Within DFT-PBEsol, InPNi2O6 [R3] (remark: doubtful) is found to have an electron effective mass m* of 0.34 m_e. Within DFT-PBEsol, InBNP [P3m1, No. 156] (-2.4% biaxial strain parallel to (0001), zero out-of-plane strain) is found to have a lowest zone-center optical phonon frequency (negative if imaginary) of 124.3 1/cm. Within DFT-r2SCAN, AuAg12In3 [Pmmm, No. 47] (+0.8% [010] uniaxial strain) is found to have a calculated electronic band gap of 0.0 eV. Within PW91, PtAl2 [I4/mmm] (-3% biaxial strain in the (001) plane) is found to have an average DOS within approximately ±0.2 eV of the Fermi level of 0.222 states/eV per atom, a Fermi-surface average of v_F of 9.925 10⁵ m/s, an E_strain of 25.90 meV atom⁻¹ and an average in-plane normal stress (+ tensile, − compressive) of -9.299 GPa. Cu2CoSn [Fm-3m, No. 225] (external pressure of 4 GPa) was studied in LDA (VWN), where its magnetization M equals 0.2 Bohr magnetons per atom. Cd2SnZnO4 [Pm, No. 6] (biaxially strained by -2.4% in the (001) plane) was studied in r2SCAN+D3(BJ), where its V/N equals 14 Å³/atom. Experiment gives ZrN (Fm-3m) a volume of 11.99 Å³/atom (diffraction). Within SevenNet-l3i5 (machine-learned potential), ZrN [P63/mmc, No. 194] is found to have a V/N of 13 Å³/atom. Within LAK, Pb2ZrHfO6 [Fm-3m, No. 225] (remark: doubtful: it includes the strain energy of another functional's geometry) is found to have a formation energy of -2.9 eV/atom. When unstrained Mn0.5Cd0.5S (alloy) is measured, the optical gap is 2.24 eV (powder, direct-gap plot, (αhν)^2, diffuse reflectance Tauc plot). Within DFT-HSE06, CdMnS2 [Cm, No. 8] (-2.4% [010] uniaxial strain) is found to have a calculated electronic band gap of 2.8 eV. Within DFT-r2SCAN, WTiS4 [Imma] (at 15 GPa) (remark: doubtful: the average over energy may be far from the value at the Fermi level itself, and can even change the other way) is found to have an average DOS within approximately ±0.4 eV of the Fermi level of 0.420 states/eV per atom. In the lab, FePt (P4/mmm) shows a volume of 13.70 Å³/atom (diffraction). fct FePt was studied in PBE+rVV10L, where its V/N equals 14 Å³/atom. In experiments on MnNi2In (Fm-3m), the formation enthalpy is -97.99 kJ/mol (298 K, direct reaction calorimetry). Within PW91, MnNi2In [Fm-3m, No. 225] is found to have a formation energy of -0.1 eV/atom. Within optB88-vdW, TaMoS4 [Pm, No. 6] is found to have a V/N of 19 Å³/atom. Experiment gives unstrained YAlO3 (orthorhombic perovskite, Pnma) a density of 5.35 g/cm³. Within DFT-PBEsol, YAlO3 [R-3c, No. 167] (biaxially strained by +0.5% in the (0001) plane) is found to have an a-axis lattice constant of 5.283 Å, a c of 12.56 Å, a ρ of 5.377 g cm⁻³, a nearest-neighbor distance averaged over all atoms of 1.962 Å, a minimum first-shell distance around Al of 1.894 Å and a d_max from Al to its first coordination shell of 1.894 Å. Within DFT-PBEsol, HfZrO4 [P21/m, No. 11] is found to have a calculated electronic band gap of 4.2 eV. Within DFT-r2SCAN, ZrNbW2N4 [Pmm2, No. 25] (biaxially strained by -1.5% in the (001) plane) is found to have an average DOS within approximately ±0.2 eV of the Fermi level of 0.234 states/eV per atom and an average in-plane normal stress (+ tensile, − compressive) of -10.57 GPa.